## chalcopyrite-type ZnGeP₂
DFT-LDA results
formation energy from the elements: -0.22 eV per atom
measured: formation enthalpy -96.7 kJ/mol

## LaSc₂LuO₆ (P3m1)
DD-r2SCANH results
theoretical band gap Eg: 5.90 eV

## Ta₂W₄Ru (R-3m)
PET-OMat-S (machine-learned potential) results
formation energy from the elements: -0.11 eV per atom

## CaHg (Cmcm)
r2SCAN meta-GGA results
density ρ: 7.093 g/cm3
mean nearest-neighbour distance: 3.142 Å
mean distance between the mercury site and the 2 closest atoms: 3.077 Å

## W2Se3Te (P3m1), -3% biaxial strain in the (0001) plane
r2SCAN+rVV10 results
theoretical band gap Eg: 1.09 eV

## Na₂PbI₄ (Cmmm)
HSE06 hybrid DFT results
theoretical direct gap Eg,dir: 3.786 eV

## Ti2Zn3Ga (Pmm2), on the lattice of Zr2Zn3Ga
r2SCAN+SOC results
density of states within about 0.2 eV of the Fermi energy: 0.649 states/eV per atom

## LiAgIn₂Se₃S (P1)
LAK results
remark: doubtful: it includes the strain energy of another functional's geometry
formation energy referenced to the I-4 phases of LiAgIn₂S₄ and LiAgIn₂Se₄: 2.853 meV per atom

## WPd3 (I4/mmm), at 5 GPa
MN15-L results
theoretical band gap Eg: 0.00 eV

## TiSTe (P-6m2), in the MoSTe lattice
r2SCAN+D3(BJ)+SOC results
density of states within about 0.2 eV of the Fermi energy: 0.890 states/eV per atom
max. abs. orbital moment on a single atom: 0.106 Bohr magnetons

## PbCdSn₂Se₄ (C2/m)
DFT (PBEsol) results
theoretical band gap Eg: 0.19 eV

## MgCuZn2Se4 (I-42m)
r2SCAN meta-GGA results
volume per atom: 23.0 Å3/atom

## MnBeZn₂O₄ (I-42m), in the MgBeZn₂O₄ lattice
SevenNet-l3i5 (machine-learned potential) results
remark: without LO-TO splitting
maximum zone-center phonon frequency (no LO-TO splitting): 654 1/cm

## CsCl-type YZn
rev-vdW-DF2 results
elastic constant C44: 43.55 GPa
Voigt-Reuss-Hill Poisson ratio ν_VRH: 0.273
vL (polycrystal): 4.364 km/s
polycrystalline transverse sound velocity: 2.439 km/s
θD^el: 286.1 K
measured: C44 47.3 GPa (single crystal, single-crystal measurement), Debye temperature 306.8 K (single crystal, from elastic constants, single-crystal elastic constants)

## Na₂GaF₅ (P4/mmm)
PET-MAD-S 1.6 (machine-learned potential) results
remark: doubtful: the cell is unstable against strain in DFT
elastic constant C11: 55.90 GPa
elastic constant C12: 8.76 GPa
elastic constant C13: 10.18 GPa
elastic constant C33: 157.5 GPa
elastic constant C44: -21.12 GPa

## MoPtAl₂ (P4/mmm), -1% equibiaxial strain in (001)
rSCAN results
density of states within about 0.2 eV of the Fermi energy: 0.706 states/eV per atom
⟨vF⟩: 3.038 10⁵ m/s
E(ε) − E(0): 0.683 meV per atom
mean biaxial stress (tension positive): -0.583 GPa

## Al2PSb (R3m), +2.4% biaxial strain in the (0001) plane, other dimensions held
DFT (PBEsol) results
theoretical band gap Eg: 0.27 eV

## AuCuIn4 (P4/mmm)
DFT-LDA results
density of states within about 0.2 eV of the Fermi energy: 0.326 states/eV per atom

## PbAs₂Te₄ (R-3m)
HSE06 hybrid DFT results
theoretical band gap Eg: 0.78 eV

## Zr2Ti2GeSi (P4mm)
r2SCAN meta-GGA results
lattice parameter a: 3.812 Å
unit-cell parameter c: 7.378 Å
density ρ: 5.867 g/cm3
mean nearest-neighbour distance: 2.720 Å
shortest Ti–neighbor distance in the first coordination shell: 2.673 Å
largest Ti–ligand distance in the first coordination shell: 2.717 Å

## rock-salt SrO (Fm-3m)
AFQMC results
cohesive energy per atom: 5.222 eV per atom
measured: cohesive energy 5.2 eV per atom (atomization enthalpy at 298 K, from measured heats, thermochemical cycle)

## Pb₅Si₃ (Amm2)
HSE06 hybrid DFT results
softest optical mode frequency at q = 0 (negative if unstable): -26.85 1/cm

## Li₂HfI₆ (R-3)
PET-OMat-S+D3(BJ) (machine-learned potential) results
formation energy from the elements: -1.37 eV per atom

## In₂LuAlS₆ (R3)
HSE06 hybrid DFT results
theoretical band gap Eg: 2.48 eV

## Pd₂AgZn (Fm-3m), at 16 GPa
DFT-LDA results
density of states within about 0.2 eV of the Fermi energy: 0.169 states/eV per atom
⟨vF⟩: 10.33 10⁵ m/s

## In3AlNSb3 (Amm2), +4.5% shear strain between [010] and [001]
HISS results
softest optical mode frequency at q = 0 (negative if unstable): 41.39 1/cm

## Ag2CdO4 (I41/a)
SevenNet-0 (machine-learned potential) results
formation energy from the elements: -0.34 eV per atom

## Sr2AgAuCu2Si4 (C222)
r2SCAN meta-GGA results
theoretical band gap Eg: 0.00 eV

## LiAgPb₂I₆ (R3), at 6 GPa
HSE06 hybrid DFT results
volume per atom: 31.5 Å3/atom

## ordered LiMg₀.₅Zn₀.₅Bi (P-4m2)
mBJ results
me*: 0.04 m₀

## SrPt₂ZnMg (I-4m2)
PET-OMAD-S (machine-learned potential) results
remark: without LO-TO splitting
maximum zone-center phonon frequency (no LO-TO splitting): 290 1/cm

## Sr2MgBN3 (P4/mmm)
PET-OMAD-S (machine-learned potential) results
volume per atom: 15.5 Å3/atom